Calculated properties

We ran DFT-PBE on BaU2Te4 (space group Cmcm) and found that its largest local moment is 2.61 Bohr magnetons, its saturation magnetic polarisation Js is 0.27 T, its Fermi-level spin polarization magnitude is 94 % and its lowest energy among non-FM spin configurations, referenced to FM is 19 meV per magnetic atom. When Hg2CdZnSe4 (space group I-42m, no. 121) is calculated with DFT-HSE06, the computed band gap is 0.78 eV. When ε-diindium trisulfide is calculated with DFT-r2SCAN, the K0 is 83 GPa. Measurements on In2S3 (I41/amd) find a bulk modulus of 63 GPa (powder, high-pressure X-ray diffraction). We ran r2SCAN+rVV10 with independent particles and HSE06's gap on KLi3S2 (space group P4/nmm, no. 129) (gap: HSE06, wavelength: 589, thickness: 500) and found that its electronic contribution to the relative permittivity at the independent-particle level is 3.66.